Simulation summary

ordered Sn0.75Si0.25C (No. 215); LDA; compression modulus: 163 GPa
ordered Hf0.25Ti0.75O2 (No. 8), +1.2% isotropic strain within the (001) plane; HSE06; theoretical band gap: 3.41 eV
Pb2ZrRuO6 (No. 123); r2SCAN (remark: doubtful: it includes the strain energy of another functional's geometry); E_form: -1.91 eV per atom
NbNBr (No. 156); PBE+D3(BJ); mass per unit volume: 5.940 g/cc; avg. NN distance rNN: 2.275 Å; a-axis lattice constant: 3.303 Å; length of lattice vector c: 5.527 Å; average N-site bond length (3 nearest neighbors): 2.024 Å
ordered Sr3Si0.5Ge0.5O (No. 44); SevenNet-l3i5 (machine-learned potential) (remark: without LO-TO splitting); ω_max(Γ): 272 cm-1
sphalerite ZnSe; LDA; a-axis lattice constant: 5.565 Å; mass per unit volume: 5.564 g/cc; avg. NN distance rNN: 2.410 Å [measured: a = 5.67 Å, density = 5.27 g/cm³ (zincblende)]
ordered Hf0.5Zr0.5Ge (No. 123); SevenNet-0 (machine-learned potential) (remark: without LO-TO splitting); ω_max(Γ): 236 cm-1
GeSi2N4 (No. 6), -1% isotropic strain within the (100) plane; PET-OMat-S (machine-learned potential); average volume per atom: 11.1 Å³ per atom
Pt4AlTlP3I3 (P3m1); r2SCAN; DOS within ~0.4 eV of EF: 0.407 states/eV per atom
ordered PbS0.5Se0.5 (No. 115); LAK; average volume per atom: 39.7 Å³ per atom
ThCr2Si2 (No. 139), +3% biaxial strain in (001), no Poisson relaxation; PBEsol; avg. NN distance rNN: 2.614 Å; minimum distance from Th to its nearest neighbors: 3.186 Å; longest Th–neighbour distance in the first coordination sphere: 3.316 Å
BiTaSe4, 2D sheet, -0.5% in-plane uniaxial strain perpendicular to the shortest lattice vector; PBEsol; work function φ: 5.64 eV